DFT results

Compound	Symmetry	System	Method	Remark	Atomic volume [Å³/atom]	experimental value
K3CdH5	I4/mcm, No. 140	-	MACE-MPA-0 (machine-learned potential)	-	19	-
Pb4CdTe3Se2	C2/m, No. 12	-	PET-MAD-S 1.6 (machine-learned potential)	-	32	-
Ti5MoCo4	P4/mmm	+1.5% biaxial strain in the (110) plane	MACE-MPA-0 (machine-learned potential)	-	14	-
Li2AlBS4	I-4	-	HSE06	-	17	-
PbCdSn2Te4	Pmmm, No. 47	-	r2SCAN+rVV10	-	31	-
orthorhombic cesium lead bromide	-	uniaxial strain ε = -1.2% along [100]	PET-OMAD-S+D3(BJ) (machine-learned potential)	-	34	unstrained CsPbBr3 (Pnma): volume 39.66 Å³/atom (293 K, diffraction)
HfZrTa2Ge2	I4mm	-1% uniaxial strain along [110]	MACE-MPA-0 (machine-learned potential)	-	18	-
NiCo2Ge2	P3m1, No. 156	-	r2SCAN+rVV10	-	12	-
Ba2Br5	Ibam, No. 72	-	PET-MAD-S 1.6 (machine-learned potential)	-	33	-
SrZnSn3	I4mm, No. 107	-	rev-vdW-DF2	-	29	-
FeBiO4	Cmmm, No. 65	-	PBEsol	doubtful	12	-
Ag2ZnSiS4	Pmn21	-1% biaxial strain in the (001) plane	r2SCAN	-	21	-